First-principles data

HSE06 gives tetragonal Os2YGeAs [I4mm, No. 107] a wavenumber of the lowest-lying optical phonon at the Brillouin zone centre (negative if imaginary) of 115.5 cm-1. PET-OMat-S (machine-learned potential) predicts that monoclinic Fe2TlNaTe4 [C2, No. 5] (remark: doubtful: it relaxed to a cell whose proportions differ from the given one's by over 8%) has a wavenumber of the lowest-lying optical phonon at the Brillouin zone centre (negative if imaginary) of 22.82 cm-1. HSE06 predicts that monoclinic scandium orthoniobate [P21/c, No. 14] has a volume of 11.8 Å3/atom. rVV10 predicts that NaVOCl4 [C2] (on the lattice of NaTaOCl4) has an average nearest-neighbor distance ⟨dNN⟩ of 2.202 Å and a mean bond length between the V site and its 2 nearest neighbours of 1.941 Å. r²SCAN predicts that orthorhombic GaRu3NbTi [Amm2, No. 38] (remark: without LO-TO splitting) has a top zone-centre optical mode of 284 cm-1. HSE06 gives tetragonal Ti3GeO8 [P-4m2, No. 115] (remark: doubtful: it includes the strain energy of another functional's geometry) a formation energy from the elements of -2.81 eV/atom. PET-MAD-S 1.6 (machine-learned potential) predicts that cubic Hf3MgC [Pm-3m, No. 221] has an incompressibility of 121 GPa. r²SCAN predicts that RbCsO [F-43m] has a CBM effective mass of 0.36 m0. MACE-MPA-0 (machine-learned potential) predicts that orthorhombic Cd3MgSeTeS2 [Amm2, No. 38] has a transverse elastic wave velocity in the polycrystal of 1.802 km/s and an elastic-constant Debye temperature TD of 196.1 K. PBEsol predicts that CaLaSe2 [P4/mmm] has a volume of 26.4 Å3/atom. PBEsol gives B5P3AsSb [R3m] (+5.4% shear strain between [1-100] and [0001]) a wavenumber of the lowest-lying optical phonon at the Brillouin zone centre (negative if imaginary) of 84.05 cm-1. PET-OMat-S (machine-learned potential) gives rhombohedral LiIn4I5 [R-3m, No. 166] (in the unit cell of Ag4LiI5) (remark: without LO-TO splitting) a top zone-centre optical mode of 267 cm-1. v2-sregTM predicts that trigonal Mn3Mg3Se4Te2 [P3m1, No. 156] ((0001) plane strained biaxially by +3%, remaining dimensions unchanged) (remark: not the ground state) has a magnetic moment per atom of 1.25 μB/atom. r²SCAN predicts that cubic InScFr2I6 [Fm-3m, No. 225] (in the unit cell of Fr2YInI6) has a calculated Eg of 2.36 eV. PBEsol gives TiNb [Imma] a DOS within ~0.2 eV of EF of 1.579 states/eV per atom, a mean carrier speed at the Fermi energy of 3.075 10⁵ m/s, a Drude ħω_p (rms average over x, y and z) of 5.457 eV and a (ρλ)_avg over directions of 6.149 10⁻¹⁶ Ω m². HSE06 gives tetragonal Zn3BeS4 [I-42m, No. 121] a calculated Eg of 3.92 eV. r²SCAN predicts that orthorhombic MgHg4Se2Te3 [Imm2, No. 44] (remark: without LO-TO splitting) has a top zone-centre optical mode of 265 cm-1. TPSS gives BaSrGe2O6 [Fm-3m] (remark: doubtful: the gap is so narrow that the bands may be crossed or inverted) a calculated minimum direct band gap of 0.038 eV. r²SCAN+rVV10 predicts that trigonal PtSn2S2Se4 [P3m1, No. 156] has a wavenumber of the lowest-lying optical phonon at the Brillouin zone centre (negative if imaginary) of 21.11 cm-1. rev-vdW-DF2 predicts that orthorhombic stannous oxide [Pmn21, No. 31] ([100]–[001] shear strain: +2.4%) (remark: doubtful: it relaxed to a cell whose proportions differ from the given one's by over 8%) has a wavenumber of the lowest-lying optical phonon at the Brillouin zone centre (negative if imaginary) of 87.14 cm-1. PBEsol predicts that tetragonal Al2SrTe4 [I422, No. 97] has a volume of 32.0 Å3/atom. Experimentally, MgF2 (P42/mnm) has a volume of 10.73 Å³/atom (diffraction). PET-MAD-S 1.6 (machine-learned potential) predicts that rutile magnesium difluoride [P42/mnm, No. 136] has a volume of 10.8 Å3/atom. HSE06 gives cubic Cu2Si [Fm-3m, No. 225] (in the unit cell of Cu2Ge) (remark: without LO-TO splitting) a top zone-centre optical mode of 271 cm-1. HSE06 predicts that orthorhombic W6TaTi [Amm2, No. 38] has a volume of 16.0 Å3/atom. Experimentally, Si (Si-III (gamma), cubic, Ia-3) has a density of 2.559 g/cm³ (metastable, after pressure release). Experimentally, Si (bc8, Ia-3) at ambient pressure has a = 6.636 Å. r²SCAN predicts that Si [Ia-3] (at 6 GPa) has a length of lattice vector a of 6.519 Å, a density of 2.694 g/cm^3, an average nearest-neighbor distance ⟨dNN⟩ of 2.300 Å, a d_min(Si–first shell) of 2.300 Å, a maximum distance from Si to its first-shell neighbors of 2.344 Å and a dilatation ΔV/V of -5.562 %. LDA predicts that tetragonal MgNiY2 [P4/mmm, No. 123] (remark: without LO-TO splitting) has a top zone-centre optical mode of 223 cm-1. r²SCAN gives Si2CGe [Fmm2] (-2.4% uniaxial strain along [001], other dimensions held) a DOS within ~0.2 eV of EF of 0.029 states/eV per atom, an energy difference ΔE with respect to the unstrained lattice of 6.316 meV atom⁻¹ and an applied uniaxial stress (σ > 0 for tension) of -5.238 GPa. MACE-MPA-0+D3(BJ) (machine-learned potential) gives trigonal Zn3CdMg2S6 [P3m1, No. 156] an elastic stiffness coefficient c44 of 14.82 GPa, a polycrystalline Poisson's ratio ν (Hill average) of 0.361, an aggregate compressional wave velocity VP of 5.101 km/s, a transverse elastic wave velocity in the polycrystal of 2.376 km/s and an elastic-constant Debye temperature TD of 287.0 K. r²SCAN predicts that cubic WMnSrBaO6 [F-43m, No. 216] has a magnetic moment per atom of 0.50 μB/atom. Measurements on unstrained Bi2Se3 (tetradymite type, R-3m) find a band gap of 0.28 eV. sX-LDA gives rhombohedral Bi2Se3 [R-3m] (+1.2% uniaxial strain along [11-20]) a calculated Eg of 0.59 eV. LDA predicts that orthorhombic TiNbTaN3 [Amm2, No. 38] has a DOS within ~0.2 eV of EF of 0.483 states/eV per atom. BEEF-vdW predicts that NiAl3 [Pmmm] has a wavenumber of the lowest-lying optical phonon at the Brillouin zone centre (negative if imaginary) of 143.2 cm-1.